First-principles data

AgTe2Se (I4/mmm) / PBEsol (remark: doubtful) / DOS near EF (about ±0.2 eV): 0.516 states/eV per atom
fluorite-type Al2Cu, at 5 gigapascals / PBE+D3 / DOS near EF (about ±0.2 eV): 0.273 states/eV per atom / Fermi velocity averaged over the Fermi surface: 11.55 10⁵ m/s
CdPbS2 (P4/mmm), at 4 gigapascals / PBE / DOS near EF (about ±0.2 eV): 0.132 states/eV per atom
MoNbSe4 (P-6m2), at 8 gigapascals / PBEsol / DOS near EF (about ±0.2 eV): 0.424 states/eV per atom
LaMn2Ge2 (I4/mmm), ε_biax = -4.5% in the (001) plane, all other strains zero / PBE / DOS near EF (about ±0.2 eV): 0.627 states/eV per atom / spin polarisation near the Fermi level: -3.74 % / largest local spin magnetic moment μ_spin: 1.947 μB / energy relative to the unstrained structure: 65.04 meV atom⁻¹ / average in-plane stress (tensile positive): -13.53 GPa; vs measured: LaMn2Ge2 (I4/mmm): ordered moment = 3.13 μB (for Mn, roughly, the total of in-plane spiral and ferromagnetic components, at 28 K, by neutron diffraction, on a powder)
LaScTiBiO6 (Pm), at 4 gigapascals / PBEsol (remark: doubtful) / DOS near EF (about ±0.2 eV): 0.043 states/eV per atom
TiAl2 (Cmcm) / PBE / DOS near EF (about ±0.2 eV): 0.717 states/eV per atom
NbP (P-6m2), ε_biax = +1.5% in the (0001) plane, all other strains zero / PBEsol / DOS near EF (about ±0.2 eV): 0.277 states/eV per atom / Fermi velocity averaged over the Fermi surface: 3.119 10⁵ m/s / energy relative to the unstrained structure: 8.380 meV atom⁻¹ / average in-plane stress (tensile positive): 5.645 GPa